DFT results

r²SCAN predicts that TaNb2WO8 (Cmm2) has an electronic density of states near the Fermi level (within about 0.4 eV) of 0.383 states/eV per atom.
PBEsol gives Mg6 O7 Zn1 (C2/m) (-0.5% biaxial strain in the (100) plane) a calculated band gap of 3.70 eV.
PET-OMat-S (machine-learned potential) gives Fe2 Ni3 Pd2 Pt1 (Pmm2) a heat of formation of -0.11 eV/atom.
PBEsol gives Zn3S2Se (P3m1) (-3% biaxial strain in the (0001) plane) a unit-cell edge length a of 3.733 Å, a unit-cell parameter c of 19.28 Å, a crystallographic density D$_x$ of 4.842 g/cm^3, a mean nearest-neighbour distance of 2.312 Å, a shortest S nearest-neighbour distance of 2.296 Å and a d$_{max}$ from S to its first coordination shell of 2.311 Å.
r²SCAN gives Mo1 Si4 Ti3 (Pmmm) a calculated band gap of 0.00 eV.
PBEsol predicts that a sheet of Ba3ICl5 (on the lattice of Pb3ICl5) (remark: doubtful) has an ionization energy of 7.44 eV.
PBEsol gives K4 P2 Zn1 (C222$_1$) (+3% biaxial strain in the (001) plane) (remark: doubtful) a hole effective mass (harmonic mean over directions) of 1.381 mₑ.
SevenNet-0 (machine-learned potential) predicts that C2 Si1 W1 (P$\bar{4}$m2) has a heat of formation of 0.22 eV/atom.
SevenNet-l3i5 (machine-learned potential) predicts that KLaNb2O6 (P4/mmm) (remark: without LO-TO splitting) has a highest Γ-point phonon frequency of 629 cm-1.
PBEsol predicts that orthorhombic Ca$_3$Mn$_2$O$_7$ (Cmc2$_1$) (+3% uniaxial strain along [001], other dimensions held) has a total magnetic moment per atom of 0.50 Bohr magnetons per atom.
LDA predicts that Mg1 O3 Zn2 (Imm2) has a static relative permittivity of 7.7.
Measurements on SnO2 (P42/mnm) find a shear modulus of 101.8 GPa (rutile), a Young's modulus of 233 GPa, a C11 of 261.7 GPa (cassiterite (rutile structure), 298 K), a C12 of 177.2 GPa (cassiterite (rutile structure), 298 K), a C13 of 155.5 GPa (cassiterite (rutile structure), 298 K) and a C33 of 449.6 GPa (cassiterite (rutile structure), 298 K). MACE-MPA-0 (machine-learned potential) predicts that rutile SnO$_2$ has a polycrystalline shear modulus in the Voigt-Reuss-Hill approximation of 84.54 GPa, a VRH-averaged elastic modulus E of 218.2 GPa, an elastic tensor component C$_{11}$ of 218.8 GPa, an elastic tensor component C$_{12}$ of 139.3 GPa, an elastic tensor component C$_{13}$ of 130.1 GPa and an elastic tensor component C$_{33}$ of 355.1 GPa.
PBEsol predicts that CSi13 (R3) has a polycrystalline transverse sound velocity of 5.275 km/s and a Debye temperature from elastic wave velocities of 661.0 K.
Experiment gives Se1 Zn1 (F-43m) a volume of 22.55 Å³/atom (diffraction). PBEsol gives Se1 Zn1 an average volume per atom of 22.4 A^3/atom.
PBE gives Si1 Sn1 (Pmma) an average volume per atom of 27.6 A^3/atom.
PBE predicts that Co1 Ni1 Pt1 (Imm2) (+2% biaxial strain in the (001) plane) has a unit-cell edge length a of 2.706 Å, a length of lattice vector b of 3.703 Å, a unit-cell parameter c of 7.754 Å, a crystallographic density D$_x$ of 13.37 g/cm^3, a mean nearest-neighbour distance of 2.565 Å and a shortest Pt nearest-neighbour distance of 2.561 Å.